PBE+D3(BJ) gives rhombohedral Al<sub>2</sub>TeSe (R3m) a C<sub>13</sub> of 9.82 GPa, a C<sub>33</sub> of 33.83 GPa and a C<sub>44</sub> of 9.72 GPa.
DFT-PBEsol predicts that rhombohedral LaSc<sub>2</sub>BiO<sub>6</sub> (R3) has a C<sub>13</sub> of 70.53 GPa, a C<sub>33</sub> of 149.4 GPa and a C<sub>44</sub> of 64.61 GPa.
DFT-PBEsol gives Ga5ScN6 (R3) a C<sub>13</sub> of 110.9 GPa, a C<sub>33</sub> of 282.2 GPa, a C<sub>44</sub> of 80.06 GPa, a ν<sub>VRH</sub> of 0.297, a longitudinal acoustic velocity (polycrystalline average) of 7.176 km/s and a S-wave velocity of the polycrystalline material of 3.858 km/s.
Experiment gives Ti (P6/mmm) a C13 of 60.8 GPa (300 K, measured polycrystal stiffness), a C33 of 228.4 GPa (300 K, measured polycrystal stiffness) and a C44 of 70.5 GPa (300 K, measured polycrystal stiffness). Experiment gives Ti (P63/mmc) a transverse speed of sound of 3.12 km/s. Experiment gives Ti (phase not stated) a longitudinal speed of sound of 6070 m/s, or 6.07 km/s (polycrystal, 293 K, isotropic, unbounded solid). Experiment gives Ti (α hcp, P63/mmc) a Poisson's ratio of 0.32. DFT-PBE predicts that omega-phase Ti has a C<sub>13</sub> of 55.38 GPa, a C<sub>33</sub> of 254.2 GPa, a C<sub>44</sub> of 55.02 GPa, a ν<sub>VRH</sub> of 0.271, a longitudinal acoustic velocity (polycrystalline average) of 6.641 km/s and a S-wave velocity of the polycrystalline material of 3.724 km/s.
PBEsol+D3(BJ) gives Ag2AlGaSe4 (I-4) a C<sub>13</sub> of 59.24 GPa, a C<sub>33</sub> of 74.99 GPa and a C<sub>44</sub> of 9.15 GPa.
Measurements on TiSe2 (P-3m1) find a C33 of 39 GPa (trigonal, single crystal, inelastic neutron scattering) and a C44 of 14.3 GPa. optB88-vdW predicts that 1T-TiSe<sub>2</sub> has a C<sub>13</sub> of 15.21 GPa, a C<sub>33</sub> of 39.86 GPa, a C<sub>44</sub> of 14.38 GPa and a ν<sub>VRH</sub> of 0.229.
DFT-PBEsol gives trigonal CsAu<sub>3</sub>Se<sub>2</sub> (P-3m1) (constrained to the CsAu<sub>3</sub>S<sub>2</sub> lattice) a C<sub>13</sub> of 14.57 GPa, a C<sub>33</sub> of 15.42 GPa, a C<sub>44</sub> of 14.13 GPa, a ν<sub>VRH</sub> of 0.302, a longitudinal acoustic velocity (polycrystalline average) of 1.802 km/s and a S-wave velocity of the polycrystalline material of 0.959 km/s.
DFT (LDA) gives ZrTiCo2Bi2 (P-4m2) a C<sub>13</sub> of 81.55 GPa, a C<sub>33</sub> of 269.7 GPa, a C<sub>44</sub> of 43.42 GPa, a ν<sub>VRH</sub> of 0.313, a longitudinal acoustic velocity (polycrystalline average) of 4.681 km/s and a S-wave velocity of the polycrystalline material of 2.443 km/s.
PBE+D3(BJ) gives rhombohedral BiSbSe<sub>2</sub>Te (R3m) a C<sub>13</sub> of 26.32 GPa, a C<sub>33</sub> of 47.80 GPa, a C<sub>44</sub> of 33.16 GPa and a ν<sub>VRH</sub> of 0.243.
SCAN gives Ba3S2Se (P-6m2) a C<sub>13</sub> of 26.78 GPa, a C<sub>33</sub> of 84.82 GPa, a C<sub>44</sub> of 25.38 GPa, a ν<sub>VRH</sub> of 0.280, a longitudinal acoustic velocity (polycrystalline average) of 4.016 km/s and a S-wave velocity of the polycrystalline material of 2.219 km/s.
AM05 gives tetragonal CsPbIF<sub>2</sub> (P4/mmm) a C<sub>13</sub> of 8.96 GPa, a C<sub>33</sub> of 48.49 GPa, a C<sub>44</sub> of 3.75 GPa and a ν<sub>VRH</sub> of 0.327.
DFT-PBE gives trigonal HfMoN<sub>2</sub> (P-3m1) a C<sub>13</sub> of 177.0 GPa, a C<sub>33</sub> of 683.6 GPa, a C<sub>44</sub> of 220.7 GPa, a ν<sub>VRH</sub> of 0.228, a longitudinal acoustic velocity (polycrystalline average) of 6.900 km/s and a S-wave velocity of the polycrystalline material of 4.097 km/s.